- CuAu-type copper indium disulfide: DFT-PBEsol K<sub>0</sub> 76 GPa; vs expt.: CuInS2 (chalcopyrite, I-42d): bulk modulus = 71.1 GPa
- MgY<sub>3</sub>C (Pm-3m): r2SCAN-L near-Fermi-level density of states (DOS, window half-width ≈ 0.2 eV) 1.286 states/eV per atom
- antiperovskite Sc3InN (Pm-3m), -2% uniaxial strain along [111]: PET-MAD-S 1.6 (machine-learned potential) cell volume per atom 17.4 Å³ per atom; vs expt.: unstrained Sc3InN (Pm-3m): volume = 17.60 Å³/atom (diffraction)
- ScInW<sub>2</sub>O<sub>8</sub> (P-3m1): PET-OMat-S (machine-learned potential) shear modulus (VRH average) 16.14 GPa, Young's modulus E in the Hill approximation 41.45 GPa, elastic constant C<sub>11</sub> 85.19 GPa, elastic constant C<sub>12</sub> 39.94 GPa, elastic constant C<sub>13</sub> 15.07 GPa, elastic constant C<sub>33</sub> 29.41 GPa
- KAsS<sub>2</sub> (P-3m1): PET-OMAD-S+D3(BJ) (machine-learned potential) elastic constant C<sub>44</sub> 32.90 GPa, Poisson's ratio (Voigt–Reuss–Hill average) 0.261, polycrystalline longitudinal sound velocity 5.195 km s⁻¹, transverse acoustic velocity v<sub>T</sub> in polycrystalline form 2.956 km s⁻¹, Debye temperature from elastic constants 350.6 K
- BaAuMg<sub>2</sub>Si (I4mm): PET-OMat-S (machine-learned potential) cell volume per atom 24.9 Å³ per atom
- ScGa<sub>2</sub>AlSb<sub>4</sub> (C2/m): MACE-MPA-0 (machine-learned potential) E<sub>f</sub> -0.15 eV/atom
- K<sub>2</sub>PbCl<sub>6</sub> (potassium hexachloroplumbate(IV)) (P-3m1): r2SCAN+rVV10 cell volume per atom 27.6 Å³ per atom